Computed values

r2SCAN meta-GGA gives CdHgZn2Te4 in Cm (+0.5% equibiaxial strain in (001)) a lattice constant a of 15.01 Å, a lattice constant b of 4.499 Å, a lattice constant c of 7.714 Å, a density of 6.183 g/cm³, a mean distance to the nearest neighbour of 2.702 Å and a shortest distance from Cd to its first shell of neighbours of 2.801 Å.
In the lab, LiBC (P63/mmc) shows a = 2.75, c = 7.058 Å (hexagonal layered, ordered B-C layers, x-ray diffraction). DFT (PBEsol) gives LiBC in P63/mmc a lattice constant a of 2.740 Å, a lattice constant c of 6.949 Å, a density of 2.187 g/cm³ and a mean distance to the nearest neighbour of 1.838 Å.